DFT (r2SCAN) predicts that a sheet of NbSSe (remark: doubtful) has an electron work function of 6.01 eV.

DFT (LDA) predicts that α-Ge3N4 has a theoretical min. direct gap of 2.300 eV.

DFT (PBEsol) gives alpha-LiMgP (-0.5% uniaxial strain along [110]) an energy relative to the unstrained structure of 0.165 meV atom⁻¹ and a tension-positive uniaxial stress of -0.523 GPa.

vdW-DF-cx gives CoF (space group Fm-3m) (at 10 GPa) an electronic density of states near the Fermi level (within about 0.2 eV) of 0.867 states/eV per atom, an average Fermi velocity of 1.770 10⁵ m/s, a DOS spin polarization near EF of -92.92 % and a maximum local spin moment of 2.074 μ_B.

DFT (PBE) gives Ag7Cu5Sn3Sb (space group Pmm2) a lattice parameter a of 4.611 Å, a b-axis length of 5.830 Å, a lattice parameter c of 10.51 Å, a crystal density of 9.110 g/cm^3, an avg. NN distance rNN of 2.812 Å and a minimum distance from Ag to its nearest neighbors of 2.752 Å.

SevenNet-0 (machine-learned potential) gives Co4HfZrNi4 (space group Cmmm) (remark: without LO-TO splitting) a top zone-centre optical mode of 365 1/cm.

DFT (PBE) predicts that Cu2MnSnSe4 (space group Pmm2) has an electronic density of states near the Fermi level (within about 0.4 eV) of 0.307 states/eV per atom, a DOS spin polarization near EF of 16.24 %, a maximum local spin moment of 4.090 μ_B and an energy relative to the ordered I-42m structure of 24.69 meV atom⁻¹.

DFT (PBE) predicts that antifluorite Be2C (-1.5% uniaxial strain along [111]) has a theoretical band gap Eg of 1.13 eV.

DFT (PBEsol) gives AgBi3 (space group Pm-3m) an electronic density of states near the Fermi level (within about 0.2 eV) of 0.751 states/eV per atom.

LDA+U gives LiBiV4O12 (space group P-1) (at 10 GPa) an electron effective mass m* of 1.30 mₑ.

PET-OMat-S (machine-learned potential) gives CrN (space group I4/mmm) a B0 of 197 GPa. As measured, CrN (Pnma) has a bulk modulus of 262 GPa (powder, 295 K, synchrotron XRD in a diamond-anvil cell).

PBE+D3(BJ) predicts that LiGaSSe (space group P-3m1) (remark: doubtful: the cell's symmetry or starting geometry may have kept it from a lower structure) has an electronic density of states near the Fermi level (within about 0.2 eV) of 0.852 states/eV per atom.

GFN1-xTB (tight binding) gives In2Ga2N3As (space group Pm) (+1.5% uniaxial strain along [100], other dimensions held) an energy relative to the unstrained structure of 1.486 meV atom⁻¹ and a tension-positive uniaxial stress of 1.883 GPa.

DFT (PBE) gives wurtzite CdS (-2.4% biaxial strain in the (0001) plane, other dimensions held) (remark: without LO-TO splitting) a top zone-centre optical mode of 301 1/cm. In the lab, CdS (F-43m) shows a highest zone-centre phonon of 246 cm⁻¹ (film, 4.1 nm, 100 K, in situ resonant Raman).

DFT (PBEsol) gives ZrPt7Si8 (space group Pm) a V/N of 15.4 Å^3/atom.

DFT (PBE) gives Hf3SnO8 (space group Pmm2) an electron effective mass m* of 0.45 mₑ.

DFT (PBEsol) predicts that Pb2SnTiO6 (space group P4mm) has a lowest optical-branch frequency at the BZ center (negative for an imaginary mode) of -90.68 1/cm, a direction-averaged optical dielectric constant of 6.767, a directionally averaged long-wavelength refractive index of 2.601 and a signed birefringence (nε − nω) of -0.073.

r²SCAN+rVV10 predicts that Nb2S3Te (space group P3m1) has an electronic density of states near the Fermi level (within about 0.2 eV) of 0.954 states/eV per atom.

DFT (PBE) gives ScBN2 (space group P4/mmm) (at 6 GPa) a B0 of 225 GPa.

DFT (PBEsol) predicts that a free-standing 2D crystal of HfSeTe has an electron work function of 4.83 eV.

DFT (LDA) gives GaAlAsSb (space group P3m1) (+2% biaxial strain in the (0001) plane) an out-of-plane strain ε⊥ for the (0001) orientation of -0.840 %.

DFT (PBEsol) gives Cs (space group Im-3m) (-1.6% uniaxial strain along [001]) an electronic density of states near the Fermi level (within about 0.2 eV) of 1.281 states/eV per atom and an average Fermi velocity of 5.325 10⁵ m/s.

DFT (PBEsol) gives SbTe (space group Fm-3m) a V/N of 30.3 Å^3/atom.

DFT (LDA) gives a free-standing 2D crystal of SnGeSeTe (+1.6% uniaxial strain along a shortest lattice vector) (remark: doubtful) a CBM depth below vacuum of 3.59 eV.

hybrid DFT (HSE06) predicts that Al2PAs (space group F-43m) (remark: doubtful: it includes the strain energy of another functional's geometry) has an energy relative to the ordered P-4m2 structure of 1.524 meV atom⁻¹.

revPBE predicts that Zr3GeO8 (space group Pmm2) (remark: doubtful) has a directionally averaged hole effective mass (harmonic mean) of 2.171 mₑ.

rigid-ion Morse (force field) gives BaTiO3 (space group Pm) (+0.5% biaxial strain in the (001) plane) (remark: doubtful) a V/N of 12.9 Å^3/atom. In experiments on unstrained BaTiO3 (R3m), the volume is 12.84 Å³/atom (diffraction).

hybrid DFT (HSE06) gives BaBe3O4 (space group P-62c) a theoretical min. direct gap of 5.873 eV.

SevenNet-0 (machine-learned potential) gives InB7N8 (space group Imm2) (remark: doubtful: it includes the strain energy of another functional's geometry) a heat of formation of -0.53 eV atom⁻¹.

PET-OMat-S (machine-learned potential) gives Fe3Co3Ga2C (space group P4mm) (at 4.5 GPa) a V/N of 10.9 Å^3/atom.

DFT (PBEsol) predicts that ScAlN2 (space group P3m1) (+1.5% biaxial strain in the (0001) plane) has a direction-averaged optical dielectric constant of 5.984.

DFT (PBEsol) gives Pb3ZrTi2O9 (space group P4mm) a lattice parameter a of 3.953 Å, a lattice parameter c of 12.60 Å, a crystal density of 8.036 g/cm^3, an avg. NN distance rNN of 2.044 Å, a minimum distance from Ti to its nearest neighbors of 1.769 Å and a first-shell Ti bond distance (max.) of 1.994 Å.